ilmenite potassium metaantimonate by r2SCAN+rVV10 → mean atomic volume 15.2 Å3/atom; vs experimental value: volume 15.11 Å³/atom (diffraction)
ReCo2 (Fd-3m) by DFT-r2SCAN → mean atomic volume 11.8 Å3/atom
CaY$_{2}$Te$_{4}$ (P2/m, No. 10) by DFT-r2SCAN → mean atomic volume 34.9 Å3/atom
Fe$_{11}$Co$_{5}$ (P4/mmm, No. 123) by DFT-r2SCAN → mean atomic volume 11.4 Å3/atom
Ti$_{4}$MnRu$_{3}$ (P4/mmm, No. 123) by DFT-r2SCAN → mean atomic volume 14.4 Å3/atom
V$_{6}$W$_{3}$Mo (P2$_{1}$/m, No. 11) by DFT-PBEsol → mean atomic volume 13.9 Å3/atom
MgTi4N5 (C2/m) by DFT-r2SCAN → mean atomic volume 9.5 Å3/atom
ZrVCl$_{6}$ (P-31m, No. 162) by r2SCAN+D4 → mean atomic volume 26.4 Å3/atom
Bi$_{5}$Ir$_{2}$O$_{12}$ (C2/m, No. 12) by DFT-r2SCAN → mean atomic volume 14.5 Å3/atom
Ba$_{2}$Sr(CO$_{3}$)$_{3}$ (P6$_{3}$mc, No. 186) by DFT-r2SCAN → mean atomic volume 14.4 Å3/atom
LiCaBi (Pnma, No. 62) by DFT-HSE06 → mean atomic volume 26.0 Å3/atom
ZrMoN2 (P4/mmm), no spin by DFT-r2SCAN → mean atomic volume 11.1 Å3/atom
Sc$_{7}$Ni$_{2}$Te$_{2}$ (Imm2, No. 44) by DFT-r2SCAN → mean atomic volume 21.5 Å3/atom
Li$_{4}$B$_{2}$O$_{5}$ (C2/c, No. 15) by DFT-r2SCAN → mean atomic volume 8.8 Å3/atom
Pm$_{5}$Cu$_{6}$ (Cmmm, No. 65) by DFT-r2SCAN → mean atomic volume 22.1 Å3/atom
ZnIn$_{2}$SnO$_{6}$ (R3, No. 146) by DFT-r2SCAN → mean atomic volume 12.0 Å3/atom
Sr$_{6}$ZrO$_{8}$ (Fm-3m, No. 225) by r2SCAN+rVV10 → mean atomic volume 17.2 Å3/atom
Na$_{3}$Mn$_{2}$SbO$_{6}$ (C2/m, No. 12) by r2SCAN+U → mean atomic volume 11.7 Å3/atom; vs experimental value: volume 11.72 Å³/atom (298 K, diffraction)
aluminum tetraoxycarbide (Cmc2$_{1}$, No. 36) by SCAN → mean atomic volume 12.3 Å3/atom; vs experimental value: volume 12.46 Å³/atom (diffraction)
scheelite-type potassium perrhenate by DFT-r2SCAN → mean atomic volume 16.9 Å3/atom; vs experimental value: volume 16.92 Å³/atom (diffraction)
CaZrGeO$_{5}$ (P-1, No. 2) by DFT-HSE06 → mean atomic volume 13.3 Å3/atom
MnNi$_{5}$ (C2/m, No. 12) by DFT-r2SCAN → mean atomic volume 11.0 Å3/atom
BaCo$_{2}$Ge$_{2}$ (I4/mmm, No. 139) by DFT-PBEsol → mean atomic volume 18.8 Å3/atom
La2Ni4Zn5 (Fmmm) by DFT-r2SCAN → mean atomic volume 16.8 Å3/atom
YFe$_{5}$B$_{2}$ (Immm, No. 71) by DFT-r2SCAN → mean atomic volume 11.8 Å3/atom
fluorite-type ScH2 (Fm-3m) by DFT-r2SCAN → mean atomic volume 9.0 Å3/atom; vs experimental value: volume 9.12 Å³/atom (diffraction)
LiScSe2 (Fd-3m) by r2SCAN+rVV10 → mean atomic volume 20.3 Å3/atom
CeNiGa6 (P4/mmm) by DFT-r2SCAN → mean atomic volume 17.7 Å3/atom
xanthiosite (nickel orthoarsenate) by r2SCAN+U → mean atomic volume 10.8 Å3/atom; vs experimental value: volume 10.79 Å³/atom (diffraction)
SrAgP (P63/mmc) by DFT-r2SCAN → mean atomic volume 23.3 Å3/atom; vs experimental value: volume 23.09 Å³/atom (diffraction)
Sr4NiTaO8 (Cmmm) by r2SCAN+U → mean atomic volume 13.8 Å3/atom
InSn$_{3}$Te$_{4}$ (P4/mmm, No. 123) by DFT-r2SCAN → mean atomic volume 31.8 Å3/atom